First-principles data

Te (space group P3₁21), at 0.5 GPa / r2SCAN (remark: without LO-TO splitting) / ω_max(Γ): 140 cm^-1; vs measured: Te (P3221) at ambient pressure: highest zone-centre phonon = 141 cm⁻¹ (Raman at room temperature)
HfV2O4 (space group Imma) / PBEsol (remark: without LO-TO splitting) / ω_max(Γ): 671 cm^-1
Zn₂AuHf (space group F4̄3m) / r2SCAN (remark: without LO-TO splitting) / ω_max(Γ): 162 cm^-1
SnTiO (space group P3m1) / rVV10 (remark: without LO-TO splitting) / ω_max(Γ): 448 cm^-1
ε-In₂S₃, -2% biaxial strain in the (11-20) plane / r2SCAN (remark: without LO-TO splitting) / ω_max(Γ): 356 cm^-1; vs measured: unstrained In2S3 (beta, I41/amd): highest zone-centre phonon = 368 cm⁻¹ (300 K, Raman)
InLaSe₂ (space group R3̄m) / PBEsol (remark: without LO-TO splitting) / ω_max(Γ): 156 cm^-1
AlIn₃P₃Sb (space group R3m), on the lattice of In3AlAs3Sb / r2SCAN (remark: without LO-TO splitting) / ω_max(Γ): 327 cm^-1
Al₃Co (space group Cmcm) / PET-OMAD-S (machine-learned potential) (remark: without LO-TO splitting) / ω_max(Γ): 451 cm^-1
CoZrSi₂ (space group R3̄m) / HSE06 (remark: without LO-TO splitting) / ω_max(Γ): 410 cm^-1
Ga4Al2P3As3 (space group P-4m2) / PET-OMat-S (machine-learned potential) (remark: without LO-TO splitting) / ω_max(Γ): 424 cm^-1
Sr2AsCl (space group R-3m) / BEEF-vdW (remark: without LO-TO splitting) / ω_max(Γ): 163 cm^-1
AlCd₂LiSe₄ (space group I4̄2m) / N12 (remark: without LO-TO splitting) / ω_max(Γ): 354 cm^-1
YFrO₂ (space group P6₃/mmc) / HSE03+SOC (remark: without LO-TO splitting) / ω_max(Γ): 494 cm^-1
Zn₅Co (space group R32) / HSE06 (remark: without LO-TO splitting) / ω_max(Γ): 227 cm^-1
ordered Sr₀.₅Ca₀.₅Sb₂ (space group P1̄), +1% biaxial strain in the (001) plane / PBEsol (remark: without LO-TO splitting) / ω_max(Γ): 170 cm^-1
Ga2Al2Sb3P7 (space group Imm2) / SevenNet-0 (machine-learned potential) (remark: without LO-TO splitting) / ω_max(Γ): 377 cm^-1
GeTiO₄ (space group Cc), +2% biaxial strain in the (100) plane / HSE12 (remark: without LO-TO splitting) / ω_max(Γ): 1073 cm^-1
AlGaAg₂S₄ (space group I4̄) / PET-OMat-S+D3(BJ) (machine-learned potential) (remark: without LO-TO splitting) / ω_max(Γ): 437 cm^-1
SnCuBa (space group P4/nmm) / PBEsol (remark: without LO-TO splitting) / ω_max(Γ): 164 cm^-1
SnIrCa (space group P4/nmm), at 1.5 GPa / PET-OMAD-S (machine-learned potential) (remark: without LO-TO splitting) / ω_max(Γ): 215 cm^-1
PtCdH₆ (space group R3̄), on the lattice of PdPtH6 / r2SCAN (remark: without LO-TO splitting) / ω_max(Γ): 2212 cm^-1
GeBi₂SeTe₃ (space group R3m), +2.4% biaxial strain in the (11-20) plane / r²SCAN+rVV10 (remark: without LO-TO splitting) / ω_max(Γ): 181 cm^-1
AlAgMgTe₃ (space group Cm) / HSE03 (remark: without LO-TO splitting) / ω_max(Γ): 333 cm^-1
MnRhF6 (space group R-3) / PBEsol (remark: not the ground state; without LO-TO splitting) / ω_max(Γ): 520 cm^-1